First-principles data

MoSSe, two-dimensional structure, -1% in-plane biaxial strain by DFT (PBEsol) (remark: without LO-TO splitting) → highest phonon wavenumber at q = 0 (without LO–TO splitting) 446 cm^-1
TiTaW2Mo4 in R-3m by PET-OMat-S (machine-learned potential) → volume per atom 16.1 A^3/atom
wurtzite AlAs by r2SCAN+D3(BJ) → theoretical band gap Eg 2.13 eV [experiment: AlAs (F-43m): band gap 2.16 eV (approximate)]
TiWRuCu in P4mm, no. 99 by DFT (PBEsol) → DOS near EF (about ±0.2 eV) 0.471 states/eV per atom, average Fermi velocity 3.712 10⁵ m/s
In2GaAs3 in P3m1, no. 156 by DFT-LDA → volume per atom 25.8 A^3/atom
SrBaRhO4 in I4mm, no. 107, +2.4% biaxial strain parallel to (001) by DFT (PBEsol) (remark: doubtful) → DOS near EF (about ±0.2 eV) 0.692 states/eV per atom, degree of spin polarisation around EF -30.96 %, largest local spin magnetic moment μ_spin 0.441 μ_B
NbP in P-6m2, no. 187 by BLYP → E_form -0.88 eV per atom
TiCoSi in P-62m, no. 189, (0001) in-plane biaxial strain of +1%, no out-of-plane cell relaxation by DFT (PBE) (remark: without LO-TO splitting) → highest phonon wavenumber at q = 0 (without LO–TO splitting) 423 cm^-1
MgCo2O3 in Cmc21, no. 36 by DFT (PBE) → largest local spin magnetic moment μ_spin 2.587 μ_B
Pb6SiO8 in P63mc, no. 186 by HSE06@PBE → theoretical Eg^dir 3.259 eV
gamma-Si3N4 in Fd-3m, no. 227 by r2SCAN meta-GGA (remark: doubtful: it includes the strain energy of another functional's geometry) → ΔE (vs. I-43d phase) 68.03 meV atom⁻¹
WMoSe3S, sheet by HSE06 hybrid DFT → theoretical Eg^dir 2.055 eV
SiC2 in P-3m1, no. 164, +1% biaxial strain parallel to (0001) by optB86b-vdW → energy difference ΔE with respect to the unstrained lattice 3.177 meV atom⁻¹, half-trace of the in-plane stress tensor (compression negative) 5.403 GPa
cadmoselite (CdSe), under uniaxial strain of +2% in the [0001] direction by DFT (PBE) → lowest Γ-point phonon frequency excluding acoustic modes (imaginary reported as negative) 34.65 cm^-1
4H-ZnSe by SevenNet-l3i5 (machine-learned potential) → E_form -0.71 eV per atom [experiment: ZnSe (stilleite, F-43m): formation enthalpy -39.1 kcal/mol (298 K)]
CuCrTiSe4 in Ima2 by DFT (PBE) → net magnetization 0.42 Bohr magnetons per atom
NbMoS2Se2 in R3m, no. 160 by r2SCAN+rVV10 → DOS near EF (about ±0.2 eV) 0.433 states/eV per atom
MnP-type FeP in Pnma, no. 62 by PW91 → net magnetization 0.00 Bohr magnetons per atom
La2BiAlO6 in Fm-3m by DFT-LDA → theoretical band gap Eg 0.72 eV
beta-HgS, at the lattice parameters of CdS by DFT (PBEsol) (remark: doubtful; without LO-TO splitting) → highest phonon wavenumber at q = 0 (without LO–TO splitting) 184 cm^-1 [experiment: HgS (F-43m): highest zone-centre phonon 177 cm⁻¹ (film, optical spectra)]
Ag5InSbO6 in P312, no. 149 by DFT-LDA → volume per atom 13.7 A^3/atom
MoFe in Cmme, no. 67, under uniaxial strain of -1% in the [100] direction by DFT-LDA → theoretical band gap Eg 0.00 eV
B1 HfN, under uniaxial strain of -3% in the [001] direction by DFT (PBEsol) → lowest Γ-point phonon frequency excluding acoustic modes (imaginary reported as negative) 494.3 cm^-1
BaCaSi4 in P2/m, no. 10, under uniaxial strain of -1% in the [010] direction by DFT (PBE) → unit cell dimension a 5.224 Å, unit-cell parameter b 3.963 Å, unit-cell parameter c 6.897 Å, mass density 3.370 g/cm^3, mean NN distance 2.650 Å, shortest Si nearest-neighbour distance 2.397 Å